Al5 Cu1 Ni2 Ru2 in P2/m, #10, +2.4% uniaxial strain along [001] by DFT (PBEsol) (remark: doubtful) → average lateral strain -0.687 %
Re1 S2 Te2 Ti1 in P-6m2, #187 by PBE+D3(BJ) → electronic density of states near the Fermi level (within about 0.2 eV) 0.704 states/eV per atom, spin polarisation in the vicinity of the Fermi level 25.67 %, max. atomic spin moment ms 0.393 Bohr magnetons
Fe2 Ni1 Pt1 in I4/mmm, #139 by MACE-MPA-0 (machine-learned potential) → Voigt–Reuss–Hill shear modulus 78.00 GPa, Young's modulus E in the Hill approximation 205.3 GPa, elastic constant C11 239.1 GPa, elastic constant C12 153.4 GPa, elastic constant C13 155.1 GPa, elastic constant C33 274.7 GPa
Mo2 Nb2 S3 Se5 in P3m1, #156 by PBE+D3(BJ) → E_f -0.87 eV/atom
Ag4 As2 Sr1 in R-3m, #166 by SevenNet-l3i5 (machine-learned potential) → V/N 21.6 Å3/atom
SnGeO4 in P2/c, -3.6% biaxial strain in the (100) plane, other dimensions held by r2SCAN meta-GGA (remark: without LO-TO splitting) → highest Γ-point phonon frequency 874 cm⁻¹
As1 Cl1 Mg1 Zn1 in P3m1, #156 by PET-MAD-S 1.6 (machine-learned potential) (remark: without LO-TO splitting) → highest Γ-point phonon frequency 325 cm⁻¹
SnO in C2/m by DFT (PBE) → avg. 1NN shell distance (Sn site) 2.532 angstrom
As1 Bi1 Ga2 in R3m, #160 by DFT (PBE) (remark: doubtful) → isotropically averaged Drude plasma energy 1.559 eV, free-carrier plasma energy in the ab plane 1.740 eV
As1 Ga3 N1 P1 in Cm, #8, +1% biaxial strain in the (001) plane by PET-MAD-S 1.6 (machine-learned potential) → V/N 17.8 Å3/atom
Ge1 O4 Si1 in Cmmm, #65, at 8 GPa by DFT (PBE) (remark: without LO-TO splitting) → highest Γ-point phonon frequency 885 cm⁻¹
Mo1 N6 Ta2 W3 in P3m1, #156, +3% biaxial strain in the (11-20) plane, other dimensions held by DFT (PBE) → electronic density of states near the Fermi level (within about 0.4 eV) 0.676 states/eV per atom, E_strain 43.38 meV atom⁻¹, direction-averaged in-plane stress σip (positive for tension) 17.75 GPa
Al1 B2 N3 in P6₃mc, #186, +1% biaxial strain in the (0001) plane by DFT-LDA → calculated E_gap 3.76 eV
Bi1 Na1 S2 in I4₁/amd, #141, +2% biaxial strain in the (001) plane by DFT (PBEsol) → me* 0.15 m_e
VMoS3Se, sheet, on the lattice of WMoS3Se by DFT (PBEsol) → average nearest-neighbor distance 2.360 angstrom, z_max − z_min of the atomic positions 3.189 angstrom, avg. NN distance at the V site (6 neighbors) 2.376 angstrom
C1 Si7 in P-43m, #215 by DFT (PBEsol) → Poisson's ratio (Voigt–Reuss–Hill average) 0.238, empirical Vickers hardness estimate 10.58 GPa, polycrystalline P-wave velocity 8.991 km s⁻¹, polycrystalline transverse sound velocity 5.274 km s⁻¹, θD from elastic constants 674.4 K
In1 N4 Sc3 in Pm-3m, #221 by DFT (PBE) → lowest Γ-point phonon frequency excluding acoustic modes (imaginary reported as negative) 156.2 cm⁻¹, birefringence Δn (ne − no) 0.000
Ge1 O4 Te1 in Cmmm, #65, at 5 GPa by MS2 → me* 0.81 m_e
Ga1 In1 O3 in Cm, #8, +1% uniaxial strain along [001] by DFT (PBEsol) (remark: doubtful) → mh* (harmonic average over directions) 1.753 m_e
HfW2ZrSi4 in Pm by PET-OMat-S (machine-learned potential) → lowest Γ-point phonon frequency excluding acoustic modes (imaginary reported as negative) 80.26 cm⁻¹
3C-SiC by DFT-LDA → me* 0.29 m_e [experiment: electron mass 0.31 m_e (zincblende)]
NaCl-type RbH by DFT (PBEsol) → mh* (harmonic average over directions) 0.807 m_e
I1 P1 W1 in P-6m2, #187 by DFT (PBE) → electronic density of states near the Fermi level (within about 0.2 eV) 0.653 states/eV per atom
Pb4 S5 Sn1 in I4/mmm, #139 by DFT (PBE) → E_f -0.53 eV/atom
cubic BaTiO₃ in Pm-3m, #221, -4.5% biaxial strain in the (001) plane by DFT (PBEsol) (remark: without LO-TO splitting) → highest Γ-point phonon frequency 557 cm⁻¹ [experiment: unstrained BaTiO3 (P4mm): highest zone-centre phonon 519 cm⁻¹ (polycrystal, Raman)]
CdSiP₂ chalcopyrite by r2SCAN meta-GGA → mass density 3.959 g/cm³, average nearest-neighbor distance 2.332 angstrom, a-axis lattice constant 5.695 angstrom, c lattice constant 10.47 angstrom, avg. NN distance at the Si site (4 neighbors) 2.253 angstrom [experiment: density 4 g/cm³ (chalcopyrite), a = 5.678 Å]
hexagonal close-packed Y by PET-OMat-S (machine-learned potential) → V/N 32.9 Å3/atom [experiment: volume 33.79 Å³/atom (diffraction)]
Cd4SeS3 in P-43m by HSE06@PBE → calculated E_gap 1.76 eV
Hg1 S1 Se1 Zn1 in Pmm2, #25, -1.5% biaxial strain in the (001) plane by DFT (PBEsol) (remark: doubtful: the gap is so narrow that the bands may be crossed or inverted) → calculated minimum direct energy gap 0.037 eV
Al2 Ga1 In1 N4 in P3m1, #156 by DFT-LDA → calculated minimum direct energy gap 1.240 eV
Nb8C5N in Cmmm by DFT (PBE) → electronic density of states near the Fermi level (within about 0.4 eV) 0.415 states/eV per atom
Mn3 O6 Te1 in R-3, #148, +2% biaxial strain in the (0001) plane by DFT (PBE) (remark: not the ground state) → a-axis lattice constant 9.118 angstrom, c lattice constant 10.62 angstrom, mass density 5.064 g/cm³, average nearest-neighbor distance 2.013 angstrom, shortest bond length from O to its first coordination sphere 1.977 angstrom, longest center-to-vertex distance in the O coordination polyhedron 2.284 angstrom [experiment: unstrained Mn3 O6 Te1 (Mg3TeO6 type, R-3): density 5.19 g/cm³ (pycnometry); unstrained Mn3 O6 Te1 (rhombohedral, R-3): a = 8.867, c = 10.673 Å (ceramic, hexagonal setting, diffraction)]